Calculated properties

| Formula | Space group | Case | measured | Theory | Remark | Result |
|---|---|---|---|---|---|---|
| ordered In0.5Al0.5Sb | No. 122 | - | - | r²SCAN+rVV10 and r²SCAN | - | maximum TSM electromechanical coupling k² 0.2 %; largest effective transverse piezoelectric coefficient of a clamped film 0.10 C/m2; maximum harvesting FOM (e_31,f)²/(ε_0ε_r) 0.1 GPa |
| Y2Ti4O11 | No. 15 | - | - | r²SCAN | - | optical dielectric constant 4.90; lattice contribution to the permittivity ε_latt 21.3; refraction index 2.21; birefringence 0.144; reflectivity below the band gap 0.143; α_el 26.7 Å³ per formula unit |
| PbTe2 | No. 205 | - | - | r²SCAN+rVV10 | without LO-TO splitting | highest phonon wavenumber at q = 0 (without LO–TO splitting) 183 cm-1 |
| usovite (Ba2CaMgAl2F14) | - | - | density = 4.18 g/cm³ (usovite, measured specific gravity) | r²SCAN | - | energy above hull (E_hull) 0.0 meV/atom; cohesive energy E_c 5.44 eV per atom; calculated density 4.26 g/cc |
| InAlRuO6 | P-31c | at 300 K | - | r²SCAN | - | frequency at which the normalised accumulated lattice thermal conductivity for 100 nm crystallites reaches 50% 98 cm-1; frequency at which the normalised accumulated lattice thermal conductivity for 100 nm crystallites reaches 90% 226 cm-1 |
| Cs2NaMoBr6 | No. 225 | - | - | r²SCAN+U+rVV10 | - | vib. free energy (50 K) 16 meV/atom; vib. free energy (100 K) 7 meV/atom; vib. free energy (200 K) -27 meV/atom; vib. free energy (298 K) -72 meV/atom; vib. free energy (600 K) -255 meV/atom; vib. free energy (1000 K) -557 meV/atom |
| ZnInAlSe4 | No. 82 | hole carriers | - | r²SCAN + SOC | - | thermopower at 600 K for a doping level of 1e+18 cm⁻³ 656 μV K⁻¹; thermopower at 600 K for a doping level of 1e+19 cm⁻³ 460 μV K⁻¹; thermopower at 600 K for a doping level of 1e+20 cm⁻³ 276 μV K⁻¹; thermopower at 600 K for a doping level of 1e+21 cm⁻³ 132 μV K⁻¹ |
| Ti2TeSe6 | No. 12 | - | - | r²SCAN + SOC | The undoped crystal's own electrons and holes change the coefficient by 10 μV/K or more up to 10¹⁹ per cm³ at 300 K, up to 10²⁰ at 600 K and up to 10²⁰ at 900 K, and the second set's often at heavier doping and lower temperature too. Those values hang on the gap, and on giving electrons and holes the same relaxation time. r2SCAN usually makes a gap too narrow. HSE06 gives these bands a gap of 0.38 eV | Seebeck coefficient α without doping (third most conductive axis, T = 300 K) 63 μV K⁻¹; Seebeck coefficient α without doping (third most conductive axis, T = 600 K) 64 μV K⁻¹; Seebeck coefficient α without doping (third most conductive axis, T = 900 K) 80 μV K⁻¹ |
| Ti2RuPdSb2 | No. 122 | - | - | r²SCAN | signs depend on the cell's orientation | ionic contribution to the clamped EO tensor element r63 1.40 pm/V; ionic contribution to the clamped EO tensor element r41 1.04 pm/V |
| LaTaO4 | P2/c | - | LaTaO4 (P21/c): highest zone-centre phonon = 832 cm⁻¹ (polycrystal, 97.5% dense, infrared reflectivity fit) | r²SCAN | without LO-TO splitting | highest phonon wavenumber at q = 0 (without LO–TO splitting) 793 cm-1 |
| NiGa2S4 | P-3m1 | at 600 K | - | r²SCAN+rVV10 | - | lattice thermal conductivity κ_L of an individual 100 nm crystallite along the a axis 7.6 W/m-K; lattice thermal conductivity κ_L of an individual 100 nm crystallite along the b axis 7.6 W/m-K; intragranular κ_lat along the c axis (grain size 100 nm) 0.61 W/m-K |
| Nd2AlO3N | No. 107 | at a temperature of 300 K | - | r²SCAN | - | frequency ω at which the normalized cumulative κ_L reaches 50% 76 cm-1; frequency ω at which the normalized cumulative κ_L reaches 90% 415 cm-1 |
| La2Ni2In | No. 127 | - | electron–phonon coupling constant = 0.46 (single crystal, by McMillan's formula, McMillan equation), superconducting temperature = 0.89 K (on a single crystal) | r²SCAN | - | electron-phonon coupling parameter λ_ep 0.71; proportion of the total e-ph coupling strength λ carried by the three lowest-lying branches 21 %; superconducting transition temperature 2.6 K; T_c (anisotropic) 2.6 K; superconducting transition temperature from the McMillan formula 2.8 K; Allen–Dynes T_c 2.9 K |
| ZrRuIrGa | F-43m | at 300 K | - | r²SCAN | - | frequency at which the normalised accumulated lattice thermal conductivity for 100 nm crystallites reaches 50% 99 cm-1; frequency at which the normalised accumulated lattice thermal conductivity for 100 nm crystallites reaches 90% 174 cm-1 |
| Cu2ZnGeTe3S | No. 8 | hole carriers | - | r²SCAN + SOC | The undoped crystal's own electrons and holes change the coefficient by 10 μV/K or more up to 10¹⁹ per cm³ at 300 K, up to 10²⁰ at 600 K and up to 10²⁰ at 900 K, and the second set's often at heavier doping and lower temperature too. Those values, of which some even have their sign reversed, hang on the overlap, and on giving electrons and holes the same relaxation time. r2SCAN can close a real gap. HSE06 gives these bands a gap of 0.41 eV | largest ratio of power factor to scattering time at 300 K 10 ×10¹⁰ W/(m K² s); largest ratio of power factor to scattering time at 600 K 33 ×10¹⁰ W/(m K² s); largest ratio of power factor to scattering time at 900 K 57 ×10¹⁰ W/(m K² s) |
| BiMgO3 | R3 | - | - | r²SCAN | - | maximum longitudinal piezoelectric coefficient e_33* 0.73 C/m2; maximum longitudinal piezoelectric strain coefficient 3.6 pC/N; maximum shear piezoelectric coefficient d 5.4 pC/N; magnitude of the hydrostatic piezoelectric coefficient d_h 5.5 pC/N; maximum longitudinal piezoelectric voltage coefficient 19.1 mV m/N; largest electromechanical coupling k_t² 1.5 % |
| HgIn4As4Se | No. 160 | at a temperature of 600 K | - | r²SCAN+rVV10 | - | third- to second-order force ratio F_3/F_2 in percent at classical thermal displacements 28; percentage of the inverse lifetime of heat-carrying phonons due to four-phonon collisions 42; percentage contribution of tunneling to thermal conductivity 11 |
| Cu3InO6 | No. 65 | - | - | r²SCAN | - | mean Cu on-site force constant 319 N/m; mean In on-site force constant 227 N/m; mean O on-site force constant 213 N/m |
| hexagonal delafossite copper scandium oxide | - | at a temperature of 600 K | - | r²SCAN | - | lattice thermal conductivity κ_L 11 W/m-K; k_L (no isotope scattering) 11 W/m-K; κ_lat (grain size 100 nm) 7.2 W/m-K; lattice contribution to the thermal diffusivity 3.5 mm²/s; ρc_v 3.04 MJ/(m³ K); C_v-weighted anharmonic phonon linewidth as % of frequency 3.5 |
| La3(TeO6)(BO3) | No. 173 | - | - | r²SCAN | - | refractive index n_⊥ for polarisation normal to c 1.952; refractive index for light polarized along the c axis 1.941 |
| K2Cu2ThS4 | C2/m | - | - | r²SCAN | - | upper limit of the phonon spectrum 312 cm-1; ⟨ω_ph⟩ 159 cm-1; θ_D (from mean phonon frequency) 305 K; widest phononic band gap 11 cm-1; zero-point energy (ZPE) 29.5 meV/atom; constant-volume specific heat capacity at 298 K 0.374 kJ/(kg K) |
| LuNiO3 | P21/c | at 300 K | - | r²SCAN+U | - | lattice thermal conductivity κ_L 6.2 W/m-K; k_L (no isotope scattering) 6.2 W/m-K; κ_lat (grain size 100 nm) 4.1 W/m-K; lattice contribution to the thermal diffusivity 2.0 mm²/s; ρc_v 3.14 MJ/(m³ K); C_v-weighted anharmonic phonon linewidth as % of frequency 1.8 |
| chalcopyrite lithium indium ditelluride | No. 122 | - | - | r²SCAN and r²SCAN+rVV10 | - | refractive index n_⊥ for polarisation normal to c 2.511; refractive index for light polarized along the c axis 2.589 |
| Sc2OSe2 | No. 12 | at a temperature of 300 K | - | r²SCAN | - | third- to second-order force ratio F_3/F_2 in percent at classical thermal displacements 17; percentage of the inverse lifetime of heat-carrying phonons due to four-phonon collisions 8; percentage contribution of tunneling to thermal conductivity 3 |
| antiperovskite Er3AlC | - | electron carriers | - | r²SCAN + SOC | The undoped crystal's own electrons and holes change the coefficient by 10 μV/K or more up to 10²⁰ per cm³ at 300 K, up to 10²⁰ at 600 K and up to 10²¹ at 900 K, and the second set's often at heavier doping and lower temperature too. Those values hang on the overlap, and on giving electrons and holes the same relaxation time. r2SCAN can close a real gap. In the DFT code and without spin-orbit coupling, HSE06 gives these bands no gap | thermopower at 900 K for a doping level of 1e+18 cm⁻³ -29 μV K⁻¹; thermopower at 900 K for a doping level of 1e+19 cm⁻³ -30 μV K⁻¹; thermopower at 900 K for a doping level of 1e+20 cm⁻³ -40 μV K⁻¹; thermopower at 900 K for a doping level of 1e+21 cm⁻³ -76 μV K⁻¹ |
| Ag3NSeO3 | No. 161 | - | - | r²SCAN | - | Kurtz–Perry effective second-harmonic generation coefficient d_KP 11.6 pm/V; maximum SHG coefficient d for parallel pump and harmonic polarizations 17.2 pm/V; Miller's ratio 0.166 pm/V |
| CdSc2Se4 | Fd-3m | at 600 K | - | r²SCAN+rVV10 | - | third- to second-order force ratio F_3/F_2 in percent at classical thermal displacements 29; percentage of the inverse lifetime of heat-carrying phonons due to four-phonon collisions 19; percentage contribution of tunneling to thermal conductivity 12 |
| MnCu3 | No. 139 | - | - | PBEsol | - | intrinsic resistivity at 300 K 4.0 micro-ohm cm |
| In2HfS3 | No. 11 | hole carriers | - | r²SCAN + SOC | The undoped crystal's own electrons and holes change the coefficient by 10 μV/K or more up to 10¹⁹ per cm³ at 300 K, up to 10²⁰ at 600 K and up to 10²⁰ at 900 K, and the second set's often at heavier doping and lower temperature too. Those values, of which some even have their sign reversed, hang on the gap, and on giving electrons and holes the same relaxation time. r2SCAN usually makes a gap too narrow. HSE06 gives these bands a gap of 0.11 eV | thermopower at 900 K for a doping level of 1e+18 cm⁻³ -33 μV K⁻¹; thermopower at 900 K for a doping level of 1e+19 cm⁻³ -22 μV K⁻¹; thermopower at 900 K for a doping level of 1e+20 cm⁻³ 62 μV K⁻¹; thermopower at 900 K for a doping level of 1e+21 cm⁻³ 35 μV K⁻¹ |
| ordered Cs0.75Li0.25F | No. 12 | - | - | r²SCAN | - | √⟨u²⟩ per Cartesian component for Cs at 0 K 0.049 Å; √⟨u²⟩ per Cartesian component for Li at 0 K 0.083 Å; √⟨u²⟩ per Cartesian component for F at 0 K 0.079 Å |
| wurtzite ZnO | P63mc | - | zone-centre LO phonon = 584 cm⁻¹ (wurtzite, E1, Raman) | r²SCAN | - | frequency of the strongest IR mode 398 cm-1; intensity of the strongest IR band 663 km/mol; summed IR intensity ΣI_IR 1010 km/mol; frequency of the highest polar LO mode 567 cm-1 |
| Sc(NH3)Br3 | No. 2 | hole carriers | - | r²SCAN + SOC | - | thermopower at 300 K for a doping level of 1e+18 cm⁻³ 581 μV K⁻¹; thermopower at 300 K for a doping level of 1e+19 cm⁻³ 384 μV K⁻¹; thermopower at 300 K for a doping level of 1e+20 cm⁻³ 196 μV K⁻¹; thermopower at 300 K for a doping level of 1e+21 cm⁻³ 50 μV K⁻¹ |